rhombohedral Mn3In3SnSbO12 (#146)
functional: r²SCAN+U
maximum magnetic moment on an individual atom: 4.20 μB
saturation magnetisation μ_0M_s: 0.00 T
energy by which FM order is favored over the best competing order: -13 meV per magnetic atom

orthorhombic CsBiO2 (#57)
functional: r²SCAN+rVV10
computed band gap: 3.05 eV

Ca2Sb2O7 (Fd-3m)
functional: DFT-HSE06
cell volume per atom: 12.5 Å3/atom
expt.: volume = 12.27 Å³/atom (diffraction)

cubic PdSbSe (#198)
functional: DFT-r2SCAN
bulk elastic modulus: 91 GPa

tetragonal LiB2PN4 (#121)
functional: DFT-r2SCAN
shear modulus G: 219 GPa
elastic modulus (E): 521 GPa

orthorhombic Sr2(AsO4)Cl (#64)
functional: a search for surface states (r²SCAN)
semilocal-DFT surface bandgap: 4.96 eV

tetragonal Ba4Sb2Te (#122), (211)-oriented surface
functional: DFT-r2SCAN
remark: perhaps lowered by a distortion
specific surface energy: 0.51 J/m^2

tetragonal LaGa5Sn (#129), (001)-oriented surface
functional: DFT-r2SCAN
work function φ: 4.49 eV